First-principles data

Calculations on CsRb3Sr4Sb4 (I4mm, tetragonal) with HSE06 hybrid DFT yield a bulk modulus K of 16 GPa.
Calculations on CoNi4Si10 (I4/m) with SevenNet-l3i5 (machine-learned potential) yield a bulk modulus K of 165 GPa.
With PET-MAD-S 1.6 (machine-learned potential), we obtain for Tl2S2Te (Cmc21, orthorhombic) a bulk modulus K of 23 GPa.
With r2SCAN meta-GGA, we obtain for rock-salt TiC (Fm-3m) a bulk modulus K of 262 GPa. Experiment gives it a bulk modulus of 240 GPa.
With DFT (PBEsol), we obtain for Sc2Ir6B (Fm-3m, cubic) a bulk modulus K of 274 GPa.
With DFT (PBEsol), we obtain for BaCaZn (I4mm) a bulk modulus K of 20 GPa.
Calculations on YSc2In2N5 (I4/mmm) with DFT (PBEsol) yield a bulk modulus K of 183 GPa.
Calculations on ScInTe2 (R-3m, rhombohedral) with DFT (PBEsol) yield a bulk modulus K of 38 GPa.
With PET-MAD-S 1.6 (machine-learned potential), we obtain for Ba3In2Ge2 (Immm, orthorhombic) a bulk modulus K of 34 GPa.
With DFT (PBEsol), we obtain for NiAu5Cu6 (Cmmm, orthorhombic) a bulk modulus K of 176 GPa.
Calculations on Ti4CoIr3As4 (P-43m, cubic) with SevenNet-l3i5+D3(BJ) (machine-learned potential) yield a bulk modulus K of 154 GPa.
Calculations on Co5Ni (P-62m, hexagonal) with PET-OMat-S (machine-learned potential) yield a bulk modulus K of 154 GPa.